compound, symmetry, case, functional, remark, result, measured
Sr2HfRuO6, "I4/m, no. 87", +2% biaxial strain parallel to (100), DFT-LDA, -, magnetic moment 0.2 μ_B/atom, -
FePtNi6, P4/mmm, +3% biaxial strain in the (001) plane, PET-OMat-S (machine-learned potential), -, average volume per atom 12 A^3/atom, -
Föppl-structure LiO, -, under uniaxial strain of -0.5% in the [11-20] direction, DFT (PBEsol), -, "strain energy 0.156 meV per atom; uniaxial stress (+ tensile, − compressive) -0.776 GPa", -
ordered CdSe0.5Te0.5, "R3m, no. 160", -, HSE06@PBE, -, calculated lowest direct band-gap energy E_dir 0.909 eV, -
V4Ni4SnSi3, P-43m, -0.8% uniaxial strain along [111], MACE-MPA-0 (machine-learned potential), -, "strain energy 0.485 meV per atom; uniaxial stress (+ tensile, − compressive) -1.347 GPa", -
GaN, "P63/mmc, no. 194", -, PBE+D3, -, average volume per atom 10 A^3/atom, GaN (P63mc): volume 11.52 Å³/atom (diffraction)
Al6Sb5As, Pm, +3% uniaxial strain along [100], DFT (PBEsol), -, calculated band-gap energy 0.5 eV, -
PbCdO2, P4/mmm, -, HSEsol+SOC, -, calculated band-gap energy 0.0 eV, -
TlGaBi2, "P4/mmm, no. 123", under uniaxial strain of +0.8% in the [100] direction, DFT (PBE), -, average volume per atom 30 A^3/atom, -
ordered Mg0.5Zn0.5O, "Cm, no. 8", "Cm site ordering, fraction of unlike pairs = 50%", DFT (PBEsol), -, ΔH_f -2.1 eV atom⁻¹, -
SnPbHf2O6, "Amm2, no. 38", -, SevenNet-0+D3(BJ) (machine-learned potential), without LO-TO splitting, highest phonon wavenumber at q = 0 (without LO–TO splitting) 704 1/cm, -
Ta2O5, "Pmm2, no. 25", +1% biaxial strain parallel to (100), PET-OMAD-S+D3(BJ) (machine-learned potential), -, average volume per atom 12 A^3/atom, unstrained Ta2O5 (Pmmm): volume 12.73 Å³/atom (diffraction)
Ta4V2C3N3, P-62m, -, SevenNet-l3i5 (machine-learned potential), -, elastic modulus C44 104.8 GPa, -
ordered Hf0.5Zr0.5O2, "Pc, no. 7", -, r2SCAN meta-GGA, -, effective mass of electrons 2.33 m₀, -
LuPtBi, "P42/mmc, no. 131", -, DFT (PBEsol), -, D_calc 12.99 g/cm3; average nearest-neighbour interatomic distance 2.890 Å, -
PbAl2TiO6, I-42m, -, DFT (PBE), doubtful: it includes the strain energy of another functional's geometry, ΔH_f -2.4 eV atom⁻¹, -
Li2AsPS6, Cm, +3% biaxial strain in the (100) plane, r2SCAN meta-GGA, -, average volume per atom 23 A^3/atom, -
MnMoH, "P3m1, no. 156", -, DFT (PBEsol), -, N(E) within ~0.2 eV of E_F 0.742 states/eV per atom; average v_F 2.862 10⁵ m/s, -
NbTi3O8, Pmm2, -1.2% biaxial strain in the (010) plane, DFT (PBE), -, average volume per atom 18 A^3/atom, -
YSc2Ga3N6, "P3m1, no. 156", pressure: 3 GPa, DFT (PBEsol), -, relative volume change -1.405 %, -
Ta2NbSi6, "C222, no. 21", +1% biaxial strain parallel to (001), r2SCAN meta-GGA, -, N(E) within ~0.2 eV of E_F 0.306 states/eV per atom; strain energy 3.608 meV per atom; average of the two in-plane principal stresses (tension taken as positive) 4.034 GPa, -
ordered NaBr0.25Cl0.75, "Pm-3m, no. 221", +4.5% biaxial strain parallel to (001), DFT (PBEsol), -, strain energy 12.65 meV per atom; average of the two in-plane principal stresses (tension taken as positive) 1.954 GPa, -
CsCl, "F-43m, no. 216", -, PET-MAD-S 1.6 (machine-learned potential), -, average volume per atom 58 A^3/atom, CsCl (Pm-3m): volume 35.04 Å³/atom (diffraction)
ordered W0.375Mo0.625N, "Cm, no. 8", -, DFT (PBEsol), -, N(E) within ~0.4 eV of E_F 0.371 states/eV per atom, -